DFT results

rock-salt yttrium mononitride by DFT (PBEsol) => volume 14 Å³/atom; vs experimental value: volume = 14.65 Å³/atom (diffraction)
Li$_{2}$ScTaRh$_{4}$ (R$\bar{3}$m, No. 166) by MACE-MPA-0 (machine-learned potential) => volume 15 Å³/atom
TiCrBi (P$\bar{6}$2m, No. 189) by DFT (PBE) (remark: doubtful) => volume 20 Å³/atom
ZrMoCSi (R3m, No. 160) by SevenNet-l3i5 (machine-learned potential) => volume 14 Å³/atom
MgBeO$_{2}$ (P3m1, No. 156), +1% axial strain in the [1$\bar{1}$00] direction by DFT-LDA => volume 9 Å³/atom
orthorhombic Ag2SO4 (Fddd) by DFT (PBEsol) => volume 13 Å³/atom; vs experimental value: volume = 13.40 Å³/atom (diffraction)
Mg$_{2}$Ni (I4/mcm, No. 140) by DFT (PBE) => volume 17 Å³/atom; vs experimental value: Mg2Ni (P6222): volume = 17.17 Å³/atom (diffraction)
LiReO$_{4}$ (lithium perrhenate) (Fd$\bar{3}$m, No. 227) by r2SCAN meta-GGA => volume 14 Å³/atom; vs experimental value: LiReO4 (P-1): volume = 14.47 Å³/atom (diffraction)
SnHfO2S (P4/mmm) by PET-OMat-S (machine-learned potential) => volume 17 Å³/atom
TiSi (titanium monosilicide) (Cmmm, No. 65), +2% axial strain in the [100] direction by DFT-LDA => volume 14 Å³/atom
Sb2RuCoO6 (P4mm), at 2 GPa by rev-vdW-DF2 => volume 12 Å³/atom
HfZrTi$_{2}$O$_{8}$ (P2, No. 3), +0.5% axial strain in the [010] direction by PET-OMat-S (machine-learned potential) => volume 12 Å³/atom
ordered Ga$_{0.5}$Al$_{0.5}$Bi (P3m1, No. 156), biaxial ε$_{∥}$ = +3%, (0001) plane by DFT (PBEsol) => volume 33 Å³/atom
CuIn$_{5}$S$_{4}$Se$_{4}$ (Cmm2, No. 35) by r2SCAN meta-GGA => volume 27 Å³/atom
PbZnO$_{2}$ (P4/nmm, No. 129) by rev-vdW-DF2 => volume 18 Å³/atom
BiScO$_{3}$ (bismuth scandate) (R$\bar{3}$c, No. 167) by WC => volume 13 Å³/atom; vs experimental value: BiScO3 (C2): volume = 13.73 Å³/atom (diffraction)
AlBP2 (Pm), +1% uniaxial strain along [001] by CHGNet 0.3.0 (machine-learned potential) => volume 16 Å³/atom
hexagonal dicobalt germanide, at 20 GPa by PET-MAD-S 1.6 (machine-learned potential) => volume 10 Å³/atom
NiAs-type SnCu (P63/mmc) by DFT (PBEsol) => volume 18 Å³/atom; vs experimental value: volume = 19.33 Å³/atom (diffraction)
anti-CdCl2-type cesium monoxide, biaxial ε$_{∥}$ = -0.75%, (0001) plane by PET-MAD-S 1.6 (machine-learned potential) (remark: doubtful: it relaxed to a cell whose proportions differ from the given one's by over 8%) => volume 33 Å³/atom; vs experimental value: unstrained Cs2O (R-3m): volume = 33.10 Å³/atom (diffraction)
Cu$_{2}$ZrP$_{2}$ (P$\bar{3}$m1, No. 164), -2.4% axial strain in the [0001] direction by DFT (PBEsol) => volume 15 Å³/atom
ordered Sn$_{0.25}$Ge$_{0.75}$ (P3m1, No. 156), +2.4% axial strain in the [0001] direction by GFN1-xTB (tight binding) => volume 26 Å³/atom
Co$_{3}$Pt (Pm$\bar{3}$m, No. 221), at 20 GPa by SevenNet-l3i5 (machine-learned potential) => volume 11 Å³/atom
AlCu (R-3m), +1.5% uniaxial strain along [0001] by PET-OMAD-S (machine-learned potential) => volume 13 Å³/atom; vs experimental value: unstrained AlCu (C2/m): volume = 14.03 Å³/atom (diffraction)